Calculated properties

At the SevenNet-l3i5 (machine-learned potential) level, tetragonal TaCo$_{2}$B$_{2}$ (I4/mmm, no. 139) (under biaxial strain of -1.5% in the (110) plane) shows a volume of 9.6 Å³ per atom.

At the PET-OMat-S (machine-learned potential) level, zinc-blende AlP (F-43m) shows a volume of 20.9 Å³ per atom.

At the PBEsol level, ThO2 (Fm-3m) (-0.75% uniaxial strain along [111]) shows a volume of 14.3 Å³ per atom. Experiment gives unstrained ThO2 (Fm-3m) a volume of 14.57 Å³/atom (diffraction).

According to PBEsol, monoclinic In$_{3}$Al$_{2}$SbS$_{6}$ (C2/m, no. 12) has a volume of 21.3 Å³ per atom.

According to AM05, rhombohedral Hg$_{4}$SSe$_{2}$Te (R3m, no. 160) has a volume of 29.8 Å³ per atom.

According to r2SCAN, Nb5Fe (P4/mmm) has a volume of 17.0 Å³ per atom.

According to HISS, rhombohedral Mg$_{2}$Hg$_{2}$S$_{3}$Se (R3m, no. 160) (under biaxial strain of -2% in the (11$\bar{2}$0) plane) has a volume of 24.3 Å³ per atom.

According to TM, orthorhombic Ba$_{2}$SrO$_{3}$ (Cmcm, no. 63) has a volume of 19.2 Å³ per atom.

According to HSE06, pyrite-type SnO2 (Pa-3) (+1% uniaxial strain along [111]) has a volume of 11.0 Å³ per atom. Measurements on unstrained SnO2 (P42/mnm) find a volume of 11.92 Å³/atom (diffraction).

At the PBEsol+D3(BJ) level, trigonal Ca$_{3}$S$_{2}$Te (P$\bar{3}$m1, no. 164) shows a volume of 24.1 Å³ per atom.

According to GFN1-xTB (tight binding), 1T-niobium(IV) selenide (under uniaxial strain of -0.75% in the [1$\bar{1}$00] direction) has a volume of 17.2 Å³ per atom. Experiment gives unstrained NbSe2 (P-6m2) a volume of 22.24 Å³/atom (diffraction).

According to PET-OMat-S (machine-learned potential), rhombohedral CdCo$_{3}$O$_{4}$ (R3m, no. 160) (remark: not the ground state) has a volume of 13.3 Å³ per atom.

At the PBEsol level, tetragonal MgCdZn$_{2}$Te$_{4}$ (P$\bar{4}$2m, no. 111) shows a volume of 30.7 Å³ per atom.

According to LDA, cubic Rb$_{2}$MgHgF$_{6}$ (Fm$\bar{3}$m, no. 225) has a volume of 14.8 Å³ per atom.

At the PBEsol+D3(BJ) level, hexagonal LiBeAs (P6$_{3}$mc, no. 186) shows a volume of 12.7 Å³ per atom. Experimentally, LiBeAs (P4/nmm) has a volume of 14.57 Å³/atom (diffraction).

According to LDA, Sn9Si (R3m) (+1% biaxial strain in the (0001) plane) has a volume of 33.1 Å³ per atom.